Q: What does DFT (r2SCAN) give for Ag2In2Se3S in Pm?
A: The density of electronic states g(E) within roughly 0.2 eV on either side of the Fermi level is 0.040 states/eV per atom.

Q: What does DFT (r2SCAN) give for Zr2S in P63/mmc (-0.75% uniaxial strain along [0001])?
A: The density of electronic states g(E) within roughly 0.2 eV on either side of the Fermi level is 0.370 states/eV per atom, the energy difference ΔE with respect to the unstrained lattice is 0.735 meV per atom and the uniaxial stress (tension positive) is -1.668 GPa.

Task: estimate the PBEsol+SOC result for FeIr₂Rh in I4̄m2, no. 119.
Answer: density of electronic states g(E) within roughly 0.2 eV on either side of the Fermi level 1.056 states/eV per atom, largest local magnetic moment (spin contribution) 2.646 μB and maximum magnitude of the site-projected orbital moment 0.099 μB

Task: estimate the DFT (PBEsol) result for Mg₃Ca in Fm3̄m, no. 225 (in the Mg₃La lattice).
Answer: density of electronic states g(E) within roughly 0.2 eV on either side of the Fermi level 0.596 states/eV per atom, Fermi velocity averaged over the Fermi surface 6.315 10⁵ m/s, unscreened plasma energy averaged over polarisation directions 5.022 eV and bulk resistivity × MFP, directional mean 14.12 10⁻¹⁶ Ω m²

Task: estimate the LDA (VWN) result for PtTe in R3̄m, no. 166 (-2.4% uniaxial deformation along [11̄00]).
Answer: density of electronic states g(E) within roughly 0.2 eV on either side of the Fermi level 0.471 states/eV per atom and Fermi velocity averaged over the Fermi surface 7.848 10⁵ m/s

Task: estimate the HISS result for Y₄Sn₂N in I4/mmm, no. 139 (in the Y₄Ge₂N lattice).
Answer: density of electronic states g(E) within roughly 0.2 eV on either side of the Fermi level 0.616 states/eV per atom

Q: What does r2SCAN+SOC give for ordered Zr₀.₂₅Hf₀.₇₅N in I4/mmm, no. 139 (in the ZrTi₃N₄ lattice)?
A: The density of electronic states g(E) within roughly 0.2 eV on either side of the Fermi level is 0.251 states/eV per atom.

Task: estimate the vdW-DF2 result for Mg₂RuAl in P6₃/mmc, no. 194.
Answer: density of electronic states g(E) within roughly 0.2 eV on either side of the Fermi level 0.495 states/eV per atom

Task: estimate the HSEsol result for ScGa₂ in Cmcm, no. 63.
Answer: density of electronic states g(E) within roughly 0.2 eV on either side of the Fermi level 0.402 states/eV per atom

Task: estimate the DFT (PBEsol) result for ordered Ta₀.₈Nb₀.₂W in P4/mmm, no. 123.
Answer: density of electronic states g(E) within roughly 0.2 eV on either side of the Fermi level 0.678 states/eV per atom, Voigt–Reuss–Hill shear modulus 80.89 GPa, VRH Young's modulus 220.0 GPa, C11 385.1 GPa, C12 195.8 GPa and C13 201.2 GPa

Q: What does DFT (r2SCAN) give for SrCuIn in C2/m, no. 12 (in the SrAgIn lattice)?
A: The density of electronic states g(E) within roughly 0.2 eV on either side of the Fermi level is 0.514 states/eV per atom, the unscreened plasma energy averaged over polarisation directions is 3.446 eV and the bulk resistivity × MFP, directional mean is 23.61 10⁻¹⁶ Ω m².

Experimentally, unstrained Mn2As (tetragonal, P4/nmm) has an ordered moment of 3.5 μB (for Mn, 290 K, Mn II site).
Q: What does hybrid DFT (HSE06) give for dimanganese arsenide in P4/nmm, no. 129 (in the Mn₂Sb lattice)?
A: The density of electronic states g(E) within roughly 0.2 eV on either side of the Fermi level is 0.160 states/eV per atom, the degree of spin polarisation around EF is -11.07 % and the largest local magnetic moment (spin contribution) is 4.573 μB.

Q: What does DFT (r2SCAN) give for TaNb4Mo in Cmmm (+2% uniaxial strain along [100])?
A: The density of electronic states g(E) within roughly 0.2 eV on either side of the Fermi level is 1.169 states/eV per atom, the energy difference ΔE with respect to the unstrained lattice is 4.050 meV per atom and the uniaxial stress (tension positive) is 3.730 GPa.

Task: estimate the SCAN result for WAg₃ in Pmmm, no. 47.
Answer: density of electronic states g(E) within roughly 0.2 eV on either side of the Fermi level 0.450 states/eV per atom and Fermi velocity averaged over the Fermi surface 4.911 10⁵ m/s

In experiments on unstrained CrPt3 (Pm-3m), the ordered moment is 2.88 μB (for Cr, polarized neutron diffraction).
Q: What does r2SCAN+SOC give for L12 CrPt3 in Pm-3m (+1.5% biaxial strain in the (110) plane)?
A: The density of electronic states g(E) within roughly 0.2 eV on either side of the Fermi level is 1.226 states/eV per atom, the largest local magnetic moment (spin contribution) is 3.263 μB and the maximum magnitude of the site-projected orbital moment is 0.151 μB.

Task: estimate the r2SCAN+D3(BJ) result for Hf2TiSe6 in P-3m1 (on the lattice of Hf2TiS6).
Answer: density of electronic states g(E) within roughly 0.2 eV on either side of the Fermi level 0.129 states/eV per atom

Task: estimate the optB86b-vdW result for ZrNbGe₂Sb₂ in P4mm, no. 99.
Answer: density of electronic states g(E) within roughly 0.2 eV on either side of the Fermi level 0.296 states/eV per atom

Q: What does PBEsol+SOC give for MoRu5Si4 in P4/mmm (remark: doubtful)?
A: The density of electronic states g(E) within roughly 0.2 eV on either side of the Fermi level is 0.263 states/eV per atom.

Task: estimate the vdW-DF2 result for Ti₂Ni₂Si in Immm, no. 71.
Answer: density of electronic states g(E) within roughly 0.2 eV on either side of the Fermi level 1.021 states/eV per atom

Q: What does DFT (r2SCAN) give for Fe₄HfSi₃ in P4/mmm, no. 123 (remark: doubtful: the average over energy may be far from the value at the Fermi level itself, and can even change the other way)?
A: The density of electronic states g(E) within roughly 0.2 eV on either side of the Fermi level is 0.283 states/eV per atom.

Q: What does HISS give for TiNbRuAl₅ in P4/mmm, no. 123?
A: The density of electronic states g(E) within roughly 0.2 eV on either side of the Fermi level is 0.423 states/eV per atom.

When unstrained VPt3 (phase not stated) is measured, the ordered moment is 1 μB (for V, 1.7 K, atomically ordered).
Q: What does WC give for VPt₃ in Pm3̄m, no. 221 (+3% [001] uniaxial strain, lateral dimensions fixed)?
A: The density of electronic states g(E) within roughly 0.2 eV on either side of the Fermi level is 1.156 states/eV per atom, the Fermi velocity averaged over the Fermi surface is 2.339 10⁵ m/s, the degree of spin polarisation around EF is 74.03 % and the largest local magnetic moment (spin contribution) is 1.448 μB.

Task: estimate the DFT (r2SCAN) result for Zr₂PdCu in P4/mmm, no. 123.
Answer: density of electronic states g(E) within roughly 0.2 eV on either side of the Fermi level 1.041 states/eV per atom and Fermi velocity averaged over the Fermi surface 3.294 10⁵ m/s

Task: estimate the vdW-DF3-opt2 result for SnP3 in Pmm2 (on the lattice of SnAs3).
Answer: density of electronic states g(E) within roughly 0.2 eV on either side of the Fermi level 0.538 states/eV per atom